formula	space group	system	measured	method	remark	result
Ir₇Ni	Fm3̄m	-	-	WC	-	density of states within about 0.2 eV of the Fermi level 1.178 states/eV per atom; spin polarisation near the Fermi level 3.50 %
MnHg₃Se₄	P4̄3m	spins ferromagnetic	-	MS-PBEl	-	volume 28.7 Å³ per atom
FeZn₆Ga₆	C2/m	-	-	r²SCAN	-	magnetic moment 0.12 μB per atom
C4H4S2	P21	-	-	r²SCAN+D3(BJ)-ATM	doubtful	hole mass (harmonic mean over directions) 3.599 m_e
TiAgPtAl	I-4m2	-	-	SOGGA11	-	volume 16.1 Å³ per atom
TiGeSeTe3	Cmc21	-	-	rev-vdW-DF2	-	formation energy -0.46 eV per atom
Cs₃SeO₄F	I4/mcm	-	-	PBEsol	doubtful	hole mass (harmonic mean over directions) 3.119 m_e
V₂MnPd₉	P4/mmm	-	-	PBEsol	-	transverse speed of sound in a polycrystal 2.907 km/s; elastic Debye temperature 399.7 K
Nb₁₁W	Immm	+1.5% uniaxial strain along [010], other dimensions held	-	r²SCAN	-	mean distance to the nearest neighbour 2.834 Å; shortest distance from W to its first shell of neighbours 2.826 Å; longest distance from W to its first shell of neighbours 2.828 Å
La₂RhPt₃Sn₄	P4̄m2	-	-	v2-sregTM	-	density of states within about 0.2 eV of the Fermi level 0.638 states/eV per atom
C₃H₅N₉	P1̄	+2% biaxial strain in the (001) plane, other dimensions held	-	rVV10	doubtful	hole mass (harmonic mean over directions) 5.607 m_e
TaWCo3Al3	Pmm2	-	-	AM05	doubtful: it includes the strain energy of another functional's geometry	formation energy -0.15 eV per atom
PtWS₄	R3̄m	on the lattice of PtWSe4	-	rev-vdW-DF2	-	density of states within about 0.2 eV of the Fermi level 0.264 states/eV per atom
ordered ZrI₂Br₀.₅Cl₀.₅	Pm	at 1.5 GPa	-	LDA	-	density of states within about 0.2 eV of the Fermi level 0.436 states/eV per atom
TaAl8	I4/mmm	-	-	SevenNet-0 (machine-learned potential)	-	volume 16.1 Å³ per atom
Cu₂Au₃Sn	Cmmm	-	-	HSE12s	-	bulk modulus 113 GPa
SrYLuF8	C2/m	-	-	HSE06	-	density 5.764 g/cm³; mean distance to the nearest neighbour 2.273 Å; lattice constant a 9.761 Å; lattice constant b 10.23 Å; lattice constant c 6.887 Å; β of the conventional cell 122.5 °
MnIr₃Al₂	P4/mmm	-	-	r²SCAN	not the ground state	formation energy -0.88 eV per atom
Ba₂SeH₂	I4/mmm	-	-	PET-MAD-S 1.6 (machine-learned potential)	-	formation energy -1.31 eV per atom
SrCl2	P-3m1	-	SrCl2 (Fm-3m): band gap 7.5 eV (Cl K and L2)	rev-vdW-DF2	-	calculated band gap 4.91 eV
BAlPSb	P-4m2	-	-	HSE06	doubtful	calculated band gap 0.24 eV
chromium(III) oxychloride	-	2D sheet, -1% uniaxial strain in its plane, at right angles to a shortest lattice vector	-	PBEsol	-	largest spin moment on one atom 2.373 μB; energy relative to the unstrained cell 1.253 meV/atom; uniaxial stress, positive in tension -1.926 N/m
ordered TaW₀.₈Mo₀.₂	P4/mmm	+3% uniaxial strain along [110]	-	HSE06	-	calculated band gap 0.00 eV
LuScCu2O2Se2	P4mm	-4.5% uniaxial strain along [110]	-	r²SCAN	-	hole mass (harmonic mean over directions) 0.575 m_e; median energy of the optical transitions 5.601 eV; energy relative to the unstrained cell 15.80 meV/atom; uniaxial stress, positive in tension -7.463 GPa